NaVBr6 (space group F-43m) / GW (G₀W₀@r2SCAN) / theoretical Eg^dir: 1.641 eV / median ħω of optical transitions: 2.837 eV
tetragonal CrPd2Rh (space group P4/mmm), lattice parameters set to CrNi2Rh values / PBEsol+DMFT / theoretical electronic band gap: 0.00 eV
orthorhombic C13H6F4O4Se (space group P212121) / SevenNet-0+D3(BJ) (machine-learned potential) / heat of formation: -0.48 eV atom⁻¹
rhombohedral HfV2C2 (space group R-3m), uniaxial [11-20] strain of +3% / GGA-PBEsol / mean atomic volume: 11.6 A^3/atom
cubic Mn4Se3S (space group P-43m) / DFT-LDA (remark: not the ground state) / net spin moment: 2.35 Bohr magnetons per atom
LaPtGe2 (space group Cmcm) / rMS-RPBEl / D(E) averaged from about 0.2 eV below to about 0.2 eV above EF: 0.359 states/eV per atom
tetragonal Nb3MoRu2 (space group P4/mmm), biaxial ε∥ = +2%, (001) plane / GGA-PBEsol / mean atomic volume: 16.1 A^3/atom
monoclinic C7H5N (space group Pc) / HSE06+D3 / a-axis lattice constant: 3.879 Å / unit-cell edge length b: 5.917 Å / lattice constant c: 12.07 Å / theoretical density: 1.245 g/cm^3 / nearest-neighbor distance averaged over all atoms: 1.135 Å / lattice angle β of the conventional cell: 96.89 deg; vs experimental value: a = 3.829, b = 6.033, c = 12.139 Å (single crystal, 135 K, single-crystal X-ray diffraction, on the paper's own axes)